rhombohedral AuCuF6 in R-3, #148 by DFT-HSE06 (remark: doubtful) → theoretical smallest direct gap 0.632 eV
monoclinic C5H5BO4 in P2_1/c, #14 by TM → theoretical smallest direct gap 2.615 eV
rhombohedral KZnN3O6 in R3, #146, on the lattice of KCdN3O6 by CAM-B3LYP → theoretical smallest direct gap 7.726 eV
NaCdI3 in R-3, -2% biaxial strain in the (0001) plane by PBEsol+D3(BJ) → theoretical smallest direct gap 2.354 eV
rhombohedral Mg2GaAl3O8 in R3m, #160, -2.4% biaxial strain in the (10-10) plane by GW (G0W0@r²SCAN) → theoretical smallest direct gap 6.935 eV
orthorhombic Li2Si3O7 in Pbcm, #57, +1.6% uniaxial strain along [100] by DFT (LDA) → theoretical smallest direct gap 5.401 eV
tetragonal Cs5CuO2Te in P4/mmm, #123 by LDA+U → theoretical smallest direct gap 0.888 eV
higher manganese silicide Mn4Si7, +0.8% uniaxial strain along [001] by DFT-HSE06 → theoretical smallest direct gap 1.474 eV; vs expt.: Mn4Si7 (P-4c2): smallest direct gap = 0.9 eV (film, optical absorption)